GGA-PBEsol predicts that BCl$_{2}$CsO$_{3}$Zn$_{2}$ (R32, rhombohedral) (-0.5% biaxial strain parallel to (0001)) (remark: without LO-TO splitting) has a highest zone-center phonon of 1252 cm⁻¹.
N12 gives BaCaBeSb2 (Cmc21) (remark: without LO-TO splitting) a highest zone-center phonon of 377 cm⁻¹.
GGA-PBEsol gives BaCF$_{2}$O$_{3}$Zn (P6$_{3}$/m, hexagonal) (remark: without LO-TO splitting) a highest zone-center phonon of 1446 cm⁻¹.
GGA-PBEsol predicts that BaZnNiGa (R3m) (remark: without LO-TO splitting) has a highest zone-center phonon of 230 cm⁻¹.
SG4 predicts that NiAs-type BaO (P6$_{3}$/mmc, hexagonal) (+2.4% [1-100] uniaxial strain, lateral dimensions fixed) (remark: without LO-TO splitting) has a highest zone-center phonon of 415 cm⁻¹. Measurements on unstrained BaO (Fm-3m) find a highest zone-centre phonon of 146 cm⁻¹ (infrared TO mode).
EAM (force field) predicts that Co2Al3 (P-3m1) (remark: without LO-TO splitting) has a highest zone-center phonon of 337 cm⁻¹.
r2SCAN+D3(BJ)-ATM gives BCNa (P6$_{3}$/mmc, hexagonal) (-3% biaxial strain parallel to (0001)) (remark: without LO-TO splitting) a highest zone-center phonon of 1222 cm⁻¹.
MACE-MPA-0 (machine-learned potential) predicts that Au$_{3}$Hf$_{2}$Rh (P4mm, tetragonal) (remark: without LO-TO splitting) has a highest zone-center phonon of 168 cm⁻¹.
r²SCAN predicts that TiC (P-6m2) (remark: without LO-TO splitting) has a highest zone-center phonon of 422 cm⁻¹.
HSE gives C$_{3}$Sc$_{2}$Ti$_{4}$ (C2/m, monoclinic) (remark: without LO-TO splitting) a highest zone-center phonon of 641 cm⁻¹.
PET-OMat-S (machine-learned potential) predicts that LaNi2SbAs (Cmcm) (remark: without LO-TO splitting) has a highest zone-center phonon of 249 cm⁻¹.
GGA-PBEsol predicts that O$_{3}$PdSr (C2/m, monoclinic) (remark: without LO-TO splitting) has a highest zone-center phonon of 612 cm⁻¹.
GGA-PBEsol predicts that HfRuTiZn (I4/mmm, tetragonal) (remark: without LO-TO splitting) has a highest zone-center phonon of 251 cm⁻¹.
HSE predicts that In$_{2}$Na$_{2}$OSe$_{3}$ (C2, monoclinic) (remark: without LO-TO splitting) has a highest zone-center phonon of 535 cm⁻¹.
HSE gives β-AlCo (sheared by +1.2% between the [110] and [001] axes) (remark: without LO-TO splitting) a highest zone-center phonon of 351 cm⁻¹.
GGA-PBEsol predicts that Br$_{6}$NaRb$_{2}$Tl (R-3, rhombohedral) (lattice fixed to that of NaRb$_{2}$TlCl$_{6}$) (remark: without LO-TO splitting) has a highest zone-center phonon of 251 cm⁻¹.
r²SCAN gives B$_{8}$NbV (C2/m, monoclinic) (6 GPa) (remark: without LO-TO splitting) a highest zone-center phonon of 910 cm⁻¹.
r²SCAN gives ErNaSe$_{2}$ (R-3m, rhombohedral) (remark: without LO-TO splitting) a highest zone-center phonon of 187 cm⁻¹.
PET-OMAD-S (machine-learned potential) predicts that Ti2GaN (R-3m) (at 5 GPa) (remark: without LO-TO splitting) has a highest zone-center phonon of 634 cm⁻¹.
PET-OMat-S (machine-learned potential) predicts that Au$_{2}$Zn (Cmc2$_{1}$, orthorhombic) (remark: without LO-TO splitting) has a highest zone-center phonon of 182 cm⁻¹.
GGA-PBEsol predicts that cotunnite HfO$_{2}$ (remark: without LO-TO splitting) has a highest zone-center phonon of 690 cm⁻¹. Experimentally, HfO2 (P21/c) has a highest zone-centre phonon of 773 cm⁻¹ (Raman scattering).
BEEF-vdW gives CuInLa$_{2}$ (Fm-3m, cubic) (remark: without LO-TO splitting) a highest zone-center phonon of 113 cm⁻¹.
r²SCAN gives AuBiOS (Cmme) (remark: without LO-TO splitting) a highest zone-center phonon of 430 cm⁻¹.
HSE predicts that AgAlScZn (F-43m, cubic) (+1% biaxial strain parallel to (001)) (remark: without LO-TO splitting) has a highest zone-center phonon of 242 cm⁻¹.
GGA-PBEsol gives W2Ta (Cmcm) (on the lattice of W2Mo) (remark: without LO-TO splitting) a highest zone-center phonon of 233 cm⁻¹.
GGA-PBEsol predicts that zinc-blende GaN (F-43m, cubic) (sheared by +4.5% between the [110] and [001] axes) (remark: without LO-TO splitting) has a highest zone-center phonon of 547 cm⁻¹. As measured, unstrained GaN (F-43m) has a highest zone-centre phonon of 552 cm⁻¹.
r²SCAN gives IInO$_{6}$Ra (P312, trigonal) (lattice fixed to that of RaAlO$_{6}$I) (remark: without LO-TO splitting) a highest zone-center phonon of 753 cm⁻¹.
GFN1-xTB (tight binding) predicts that In$_{4}$P$_{3}$Sb (Amm2, orthorhombic) (remark: without LO-TO splitting) has a highest zone-center phonon of 328 cm⁻¹.
GFN1-xTB (tight binding) predicts that TiPt2S2Se4 (P3m1) (-1% biaxial strain in the (0001) plane) (remark: doubtful: it relaxed to a cell whose proportions differ from the given one's by over 8%; without LO-TO splitting) has a highest zone-center phonon of 274 cm⁻¹.
GGA-PBEsol gives Ca4Au4BiSb3 (P-43m) (on the lattice of Sr4Au4BiSb3) (remark: without LO-TO splitting) a highest zone-center phonon of 171 cm⁻¹.
HSE gives Cd$_{3}$MgS$_{3}$Se (P3m1, trigonal) (2 GPa) (remark: without LO-TO splitting) a highest zone-center phonon of 334 cm⁻¹.
HISS predicts that D022 Ni$_{3}$Ta (remark: without LO-TO splitting) has a highest zone-center phonon of 271 cm⁻¹.